Simulation summary

- CaGaGeH [P3m1]: r2SCAN+rVV10 volume 17.2 Å³/atom; vs expt.: volume 17.90 Å³/atom (diffraction)
- ScPd2Sb (scandium palladium antimonide) [Fm-3m]: DFT-r2SCAN volume 17.7 Å³/atom
- MoBS3 [P-3m1]: r2SCAN+rVV10 volume 16.8 Å³/atom
- Zr2Cu4As5 (zirconium copper arsenide) [I4/mmm]: DFT-r2SCAN volume 16.4 Å³/atom
- In2HfI6 (indium hafnium iodide) [P2_1/c]: r2SCAN+rVV10 volume 38.9 Å³/atom
- Ba2BiPuO6 (barium bismuth plutonium oxide) [C2/m]: DFT-r2SCAN volume 16.9 Å³/atom
- YAgO2 (yttrium silver oxide) [R-3m]: DFT-HSE06 volume 16.5 Å³/atom
- beta-V2N: DFT-r2SCAN volume 10.3 Å³/atom
- Ti2BBr2 [R-3m]: rev-vdW-DF2 volume 18.0 Å³/atom
- Gd2SnI2 (gadolinium tin iodide) [P-3m1]: HSE06+D3 volume 34.3 Å³/atom
- Ba2CdAs2 (barium cadmium arsenide) [Pmmn]: DFT-r2SCAN volume 32.9 Å³/atom; vs expt.: Ba2CdAs2 (Cmc21): volume 32.18 Å³/atom (150 K, diffraction)
- intermetallic Ir2PdPt2 [I4/mmm]: DFT-r2SCAN volume 14.8 Å³/atom
- intermetallic Ho2RuPt [P4/mmm]: DFT-r2SCAN volume 19.8 Å³/atom
- ScGeSbO6 [P321]: DFT-r2SCAN volume 10.7 Å³/atom
- Si2O3Cl2 [P321]: r2SCAN+rVV10 volume 23.0 Å³/atom; vs expt.: Si2O3Cl2 (R-3): volume 20.34 Å³/atom (291 K, diffraction)
- SnTaS2 (tin tantalum sulfide) [P6_3/mmc]: r2SCAN+rVV10 volume 20.8 Å³/atom; vs expt.: volume 20.49 Å³/atom (diffraction)
- Nb2CS2 [P3m1]: r2SCAN+rVV10 volume 15.9 Å³/atom; vs expt.: Nb2CS2 (P-3m1): volume 15.82 Å³/atom (diffraction)
- CuAu-ordered CuAlS2: DFT-r2SCAN volume 18.3 Å³/atom; vs expt.: CuAlS2 (I-42d): volume 18.57 Å³/atom (diffraction)
- Ca4AuSi3 [Amm2]: DFT-r2SCAN volume 24.5 Å³/atom
- intermetallic Ta3Ru2CuSn3 [Cc]: DFT-r2SCAN volume 19.3 Å³/atom
- Cs4LiSiO4 [I-4]: DFT-PBE volume 46.6 Å³/atom
- NaInO2 (sodium indium oxide) [R-3m]: DFT-r2SCAN volume 12.3 Å³/atom
- ScPd3H (scandium palladium hydride) [Pm-3m]: r2SCAN+rVV10 volume 12.9 Å³/atom
- Tl2Cu2SiS4 [Ibam]: r2SCAN+rVV10 volume 20.7 Å³/atom
- TlZnBr3 (thallium zinc bromide) [P2_12_12_1]: r2SCAN+rVV10 volume 31.4 Å³/atom
- La2AsO2 [P-1]: DFT-r2SCAN volume 22.5 Å³/atom
- ThGeSe [P4/nmm]: r2SCAN+rVV10 volume 24.1 Å³/atom
- Th3N3H2 [R3m]: r2SCAN+rVV10 volume 15.6 Å³/atom
- LiCaRu4As4 (lithium calcium ruthenium arsenide) [P4mm]: DFT-r2SCAN volume 17.4 Å³/atom
- LiMgPd [Pbam]: DFT-r2SCAN volume 15.9 Å³/atom
- PrCo2Ge2 (praseodymium cobalt germanide) [I4/mmm]: DFT-r2SCAN volume 16.9 Å³/atom
- ThIrSi3 (thorium iridium silicide) [I4mm]: r2SCAN+rVV10 volume 17.6 Å³/atom